Simulation summary

* triclinic NaAg2ICl6 [P1]: r2SCAN+rVV10 cell volume per atom 26.2 A^3/atom
* monoclinic Na2Sn3Cl8 [C2/m]: r2SCAN+rVV10 cell volume per atom 28.2 A^3/atom
* rhombohedral Cs3Np3ZrS8 [R-3m]: r2SCAN+rVV10 cell volume per atom 30.9 A^3/atom
* monoclinic Ca2SiO4 [P2_1/m]: DFT (r2SCAN) cell volume per atom 13.0 A^3/atom; vs measured: Ca2SiO4 (P21/c): volume 12.32 Å³/atom (diffraction)
* tetragonal NbMnSi [P4/nmm]: DFT (r2SCAN) cell volume per atom 14.2 A^3/atom; vs measured: NbMnSi (P-62m): volume 14.07 Å³/atom (diffraction)
* orthorhombic RbCd2Cl5 [Cmcm]: r2SCAN+rVV10 cell volume per atom 26.4 A^3/atom
* monoclinic Ca2CoNbO6 [P2_1/c]: r2SCAN+U cell volume per atom 11.0 A^3/atom
* Tl2MnSnI6 [R3]: r2SCAN+U+rVV10 cell volume per atom 40.0 A^3/atom
* tetragonal Cs2NbI2Cl4 [I4/mmm]: r2SCAN+rVV10 cell volume per atom 34.3 A^3/atom
* trigonal Ti2Ru3Ga [P-3m1]: DFT (r2SCAN) cell volume per atom 14.1 A^3/atom
* Hf2Co12Si7 [P-6]: DFT (r2SCAN) cell volume per atom 11.8 A^3/atom
* Mg6PdIn [P4/mmm]: DFT (r2SCAN) cell volume per atom 20.1 A^3/atom
* orthorhombic Y2Mn5B4 [Fmmm]: DFT (r2SCAN) cell volume per atom 12.6 A^3/atom
* monoclinic Ca3AgBi3 [C2/m]: r2SCAN+rVV10 cell volume per atom 29.6 A^3/atom
* monoclinic K2LiAsO4 [C2/m]: DFT (r2SCAN) cell volume per atom 14.9 A^3/atom
* hexagonal Mg3NiRh2Zn3 [P-62m]: DFT (r2SCAN) cell volume per atom 14.8 A^3/atom
* CaTh3N4 [Pm-3m]: DFT (r2SCAN) cell volume per atom 16.8 A^3/atom
* ScHf3Zr3 [P63/m]: DFT (r2SCAN) cell volume per atom 23.0 A^3/atom
* orthorhombic Li2MgN2H2 [Pbcn]: DFT (r2SCAN) cell volume per atom 9.0 A^3/atom
* TiTaCu2Si4 [P4mm]: DFT (r2SCAN) cell volume per atom 13.7 A^3/atom
* Mg2MoRh5B2 [P4/mbm]: DFT (r2SCAN) cell volume per atom 13.1 A^3/atom
* cubic Rb2CeNpO6 [Fm-3m]: DFT (r2SCAN) cell volume per atom 16.3 A^3/atom
* C8H7BrO3 [C2/c]: r2SCAN+rVV10 cell volume per atom 10.4 A^3/atom
* trigonal Rb2Ge4O7 [P-3m1]: DFT (r2SCAN) cell volume per atom 17.2 A^3/atom